InSbP₂O₈ [C2/m, #12] by r2SCAN → formation energy per atom -1.98 eV per atom
CsRb₃P₂F₁₀ [Pmm2, #25] by PET-MAD-S 1.6 (machine-learned potential) → V/N 19.3 A^3/atom
YbPd₃B [Pm-3m, #221] by HISS → V/N 15.7 A^3/atom [expt.: volume 13.66 Å³/atom (diffraction)]
Co6Sn5Al [Cmmm], spins ferromagnetic by HSE06 (remark: doubtful: it relaxed to a cell whose proportions differ from the given one's by over 8%) → formation energy per atom 0.09 eV per atom